At the LDA level, a two-dimensional structure of HfO8TiV2 shows a magnetic moment of 0.17 μB/atom.
At the r2SCAN level, an In substitutional on Sn in C5Si4Sn [P3m1, trigonal] (site fraction 1/4) (remark: doubtful) shows a substitution energy of 0.59 eV.
At the PBEsol level, GeInO7ScSi [P1, triclinic] shows an electron effective mass of 0.43 m_e.
At the PBE level, the N2NbTa(11-20) surface [P-6m2, hexagonal] (7.4 Å thick layer) shows a work function of 4.05 eV.
At the HSE06@PBE level, a two-dimensional structure of 3R-MoS2 (thickness of 2 layers) (remark: doubtful: the step to a band edge, which was taken from another method's bands, may not hold here) shows a theoretical smallest direct gap of 2.266 eV.
At the PBE level, the neutral Ti vacancy in CMo2NTi2 [I-4m2, tetragonal] (simulation box of 30 atoms) shows a mean outward shift of the defect site's first shell of neighbours of -0.048 Å and a largest shift of a host atom of 0.106 Å.
According to PET-OMat-S (machine-learned potential), the (010) surface of Ni2GeSi [P21/m] (3.4 Å film) has a surface energy of 1.28 J/m2.
According to r2SCAN, BaO4SrZr [Cmcm, orthorhombic] (remark: doubtful) has a hole mass (harmonic mean over directions) of 1.618 m_e.
At the PBE+D3(BJ) level, a two-dimensional structure of Br3Ti [P-1, triclinic] (thickness of 2 layers) shows a mean distance to the nearest neighbour of 2.545 Å, a height between the outermost atoms of 9.373 Å and a mean spacing of the layers of 6.253 Å.
At the SCAN level, the Bi3SbSe3Te3(010) surface [Cm, monoclinic] (6.3 Å thick layer) shows a work function of 4.98 eV.
According to PBEsol, an Ag substitutional on Ca (4-fold site) in orthorhombic Ca2Sn (site fraction 1/16) (remark: doubtful: it includes the strain energy of another functional's geometry) has a substitution energy of 0.90 eV.
At the LDA (VWN) level, a Cu substitutional on Mg in MgO (site fraction 1/16) shows a net spin moment of the cell of 1 μB and a largest spin moment on one atom of 0.603 μB.
According to PBEsol, the Ge(111) surface (slab thickness 19.7 Å, H-passivated) has a theoretical band gap of 0.23 eV.
At the PBE level, an Ag substitutional on Cu in Cu3Ni3Sn2 [P-6m2, hexagonal] (dopant: Ag, 16.7%) shows a density of states within about 0.4 eV of the Fermi level of 0.590 states/eV per atom.
According to PBE, Ni2B [I4/mcm] has a density of states within about 0.4 eV of the Fermi level of 0.618 states/eV per atom.
At the LDA level, a neutral Zn-on-Te antisite (site 4 of 4) in Cd2Zn3SeTe4 [Cm] (30-atom cell, from the pure elements) (remark: doubtful: it includes the strain energy of another functional's geometry) shows a formation energy of 3.63 eV.
According to r2SCAN+D3(BJ), the As2Ga3InSb2(11-20) surface [P3m1, trigonal] (10.7 Å thick layer) has an ionization potential of 4.90 eV.
According to PBE, a neutral Pt vacancy in BaPtP [P213] (24-atom cell) has a density of states within about 0.4 eV of the Fermi level of 0.393 states/eV per atom.
At the PBE level, the As2CaCd2(11-20) surface [P-3m1, trigonal] (6.7 Å thick layer) shows a theoretical smallest direct gap of 0.195 eV.
At the LDA level, a B substitutional on Si (site 1 of 2) in Ge3Si [P3m1, trigonal] (site fraction 1/8) (remark: doubtful: it includes the strain energy of another functional's geometry) shows a substitution energy of 0.88 eV.
According to SCAN, the neutral Bi vacancy in C15 Bi2K (simulation box of 24 atoms) (remark: doubtful: the k-mesh, or the interpolation on it, may be too coarse) has a density of states within about 0.4 eV of the Fermi level of 0.274 states/eV per atom.
At the PBE level, a neutral Te antisite on the S site in HfS2Te2W [P-6m2, hexagonal] (simulation box of 24 atoms) shows a density of states within about 0.4 eV of the Fermi level of 0.427 states/eV per atom.
According to LDA, the (11-20) surface of InGaSb2 [P3m1] (6.7 Å film) has a surface energy of 0.53 J/m2.
At the PBEsol level, the (11-20) surface of KNaI2 [R-3m] (9.4 Å film) shows an ionization potential of 5.55 eV.
According to PBE+D3(BJ), Se3TeW2 [Pmc2_1, orthorhombic] has a theoretical smallest direct gap of 0.976 eV.
At the SevenNet-l3i5 (machine-learned potential) level, a neutral Ti vacancy (site 2 of 2) in KLaTi2O6 [Cm] (30-atom cell, from the pure elements) shows a formation energy of 14.05 eV.
At the PBE+D3(BJ) level, Cl6NaNb [P2_1/c, monoclinic] shows a lattice constant a of 6.359 Å, a lattice constant b of 6.818 Å, a lattice constant c of 18.89 Å, a density of 2.666 g/cm³, a mean distance to the nearest neighbour of 2.414 Å and a β of the conventional cell of 91.09 °. Experiment gives it a = 6.411, b = 6.911, c = 19.13 Å (powder XRD, on the paper's own axes).
At the RPBE level, B substituting for Si (site 2 of 2) in HfZrSi2O8 [I-4m2] (25% B) shows a net spin moment of the cell of 1 μB and a largest spin moment on one atom of 0.136 μB.
At the PET-OMAD-S (machine-learned potential) level, AlGaIn2Te4 [I222, orthorhombic] shows a highest zone-centre vibration of the computed cell of 198.0 cm⁻¹.
At the PW91 level, the cubic CdS(110) surface [F-43m, cubic] (16.7 Å thick layer) shows an electron affinity of 4.67 eV. In experiments on CdS (P63mc), the electron affinity is 4.5 eV (n-type).
At the LDA level, the (11-20) surface of 15R-ZnS [R3m] (3.8 Å film) (remark: doubtful: it includes the strain energy of another functional's geometry) shows a surface energy of 0.53 J/m2.
At the PET-OMat-S (machine-learned potential) level, HfNbGe4 [F222] shows a volume of 17.2 Å³/atom.